Computed values

formula & space group & system & theory & remark & result & measured \\
\hline
MgCuTe$_{2}$ (magnesium copper telluride) & P3m1, No. 156 & - & DFT (PBEsol) & - & density 5.005 g/cc; average nearest-neighbor distance ⟨d$_{NN}$⟩ 2.604 Å; cell length a 4.250 Å; lattice parameter c 21.82 Å; average Cu-site bond length (4 nearest neighbors) 2.557 Å & - \\
Zn$_{2}$Hg$_{2}$S$_{3}$Se & Pmm2, No. 25 & +0.8% [100] uniaxial strain & DFT (PBE) & - & first-shell Se bond distance (max.) 2.674 Å; mean transverse normal strain -0.250 % & - \\
PtS2 & P-3m1 & -1% biaxial strain in the (0001) plane & PET-MAD-S 1.6+D3(BJ) (machine-learned potential) & doubtful: it relaxed to a cell whose proportions differ from the given one's by over 8% & strain-induced change in total energy 2.188 meV per atom; mean biaxial stress (tension positive) -1.861 GPa & - \\
Ga$_{2}$B$_{2}$N$_{3}$As & Pmm2, No. 25 & fixed Al$_{2}$B$_{2}$N$_{3}$As cell & rVV10 & - & average nearest-neighbor distance ⟨d$_{NN}$⟩ 1.698 Å; average Ga-site bond length (3 nearest neighbors) 1.766 Å & - \\
MgCd$_{2}$Zn$_{5}$Se$_{8}$ (magnesium cadmium zinc selenide) & P3m1, No. 156 & - & DFT (PBEsol) & - & harmonic mean of the directional hole effective masses 0.322 m_e & - \\
Ba$_{2}$HfO$_{4}$ (barium hafnium oxide) & I4/mmm, No. 139 & -3% [001] uniaxial strain & GW (G0W0@PBEsol) & doubtful: the step to a band edge, which was taken from another method's bands, may not hold here & calculated energy band gap 4.97 eV & - \\
CoSi (cobalt silicide) & P6$_{3}$/mmc, No. 194 & - & SevenNet-0 (machine-learned potential) & - & mean atomic volume 14.3 Å³ per atom & - \\
CuPt-ordered InGaSb$_{2}$ & R3m, No. 160 & - & DFT (PBE) & without LO-TO splitting & highest-frequency Γ mode without LO–TO splitting 196 cm-1 & - \\
HfSiO4 & F-43m & - & GW (G0W0@LDA) & - & calculated smallest direct gap 7.346 eV & - \\
B2 MnNi & Pm-3m & +2.4% biaxial strain in the (110) plane, other dimensions held & PBE+rVV10L & not the ground state & near-Fermi-level density of states (DOS, window half-width ≈ 0.4 eV) 0.829 states/eV per atom; highest spin moment of any atom 3.517 μ_B & - \\
BaSrZr$_{2}$O$_{6}$ (barium strontium zirconium oxide) & Imm2, No. 44 & -1% (010) biaxial strain & DFT (PBEsol) & - & cell length a 5.802 Å; b-axis length 8.289 Å; lattice parameter c 5.816 Å; density 5.978 g/cc; average nearest-neighbor distance ⟨d$_{NN}$⟩ 2.177 Å; minimum distance from Ba to its nearest neighbors 2.628 Å & - \\
PbZrO$_{3}$ (lead zirconium oxide) & Pm$\bar{3}$m, No. 221 & fixed PbTiO$_{3}$ cell & MACE-MPA-0 (machine-learned potential) & without LO-TO splitting & highest-frequency Γ mode without LO–TO splitting 788 cm-1 & - \\
BaMg2P2 & P-3m1 & +2.25% biaxial strain in the (0001) plane & optB88-vdW & doubtful: the cell isn't fully relaxed & mean atomic volume 26.0 Å³ per atom & - \\
intermetallic AuCuSn$_{2}$ & P$\bar{3}$m1, No. 164 & +2% (0001) biaxial strain & DFT (PBEsol) & - & cell length a 4.315 Å; lattice parameter c 15.59 Å; density 9.865 g/cc; average nearest-neighbor distance ⟨d$_{NN}$⟩ 2.665 Å; minimum distance from Au to its nearest neighbors 2.579 Å; first-shell Au bond distance (max.) 2.861 Å & - \\
Sn$_{3}$STe$_{2}$ & P$\bar{3}$m1, No. 164 & -1% [0001] uniaxial strain & SevenNet-0 (machine-learned potential) & - & strain-induced change in total energy 0.234 meV per atom; uniaxial stress (tension positive) -0.232 GPa & - \\
V4AlC3 MAX phase & P63/mmc & - & DFT (PBE) & - & ΔE$_{f}$ -0.54 eV per atom & - \\
intermetallic LiPt & Pm$\bar{3}$m, No. 221 & - & DFT (r2SCAN) & - & mean atomic volume 12.7 Å³ per atom & LiPt (P-6m2): volume 13.62 Å³/atom (diffraction) \\
InBSb$_{2}$ & P3m1, No. 156 & -1.6% (11$\bar{2}$0) biaxial strain & PBE+D3(BJ) & doubtful: the k-mesh, or the interpolation on it, may be too coarse & near-Fermi-level density of states (DOS, window half-width ≈ 0.2 eV) 0.242 states/eV per atom & - \\
Ca2HfRuO6 & I4/m, no. 87 & using the Sr2HfRuO6 cell parameters & DFT-LDA & - & magnetic moment 0.20 μB per atom & - \\
ZnSiN$_{2}$ & P3m1, No. 156 & - & DFT (PBEsol) & - & Debye temperature from elastic constants 665.3 K & - \\
ScBN2 & P3m1 & - & DFT (r2SCAN) & - & ΔE$_{f}$ -0.88 eV per atom & - \\
In$_{5}$Al$_{3}$P$_{7}$As & Cm, No. 8 & -1.5% (001) biaxial strain & PET-OMAD-S (machine-learned potential) & - & strain-induced change in total energy 2.973 meV per atom; mean biaxial stress (tension positive) -1.394 GPa & - \\
SnSi$_{3}$ (tin silicide) & P3m1, No. 156 & - & PET-MAD-S 1.6 (machine-learned potential) & - & mean atomic volume 23.6 Å³ per atom & - \\
ZrTa$_{5}$C$_{6}$ (zirconium tantalum carbide) & P$\bar{3}$m1, No. 164 & - & DFT (PBE) & doubtful: it includes the strain energy of another functional's geometry & ΔE$_{f}$ -0.72 eV per atom & - \\
delafossite ScCuO2 & R-3m & at 3 GPa & DFT (r2SCAN) & doubtful & harmonic mean of the directional hole effective masses 0.962 m_e & - \\
WMoS4 & - & sheet, +0.5% biaxial strain in its plane & GFN1-xTB (tight binding) & - & softest optical mode frequency at q = 0 (negative if unstable) 114.8 cm-1 & - \\
Ni3Ag3Sb2 & P4mm & - & DFT (r2SCAN) & - & near-Fermi-level density of states (DOS, window half-width ≈ 0.2 eV) 0.672 states/eV per atom & - \\
Ge4Si & Imma & - & Tersoff (force field) & - & mean atomic volume 22.1 Å³ per atom & - \\
intermetallic Mo$_{3}$Pt & Pm$\bar{3}$m, No. 221 & - & DFT (PBE) & - & mean atomic volume 15.7 Å³ per atom & Mo3Pt (Pm-3n): volume 15.50 Å³/atom (diffraction) \\
rutile GeO$_{2}$ & - & -2% [100] uniaxial strain & DFT-LDA & - & strain-induced change in total energy 2.040 meV per atom; uniaxial stress (tension positive) -3.934 GPa & - \\
PSeS & C2/m & - & vdW-DF-C09 & - & ΔE$_{f}$ -0.10 eV per atom & - \\
Al$_{8}$BSi$_{5}$ & R$\bar{3}$m, No. 166 & - & DFT (PBEsol) & - & density 2.222 g/cc; average nearest-neighbor distance ⟨d$_{NN}$⟩ 2.429 Å; cell length a 3.905 Å; lattice parameter c 62.33 Å; d$_{avg}$ (Si site to first-shell neighbours) 2.483 Å & - \\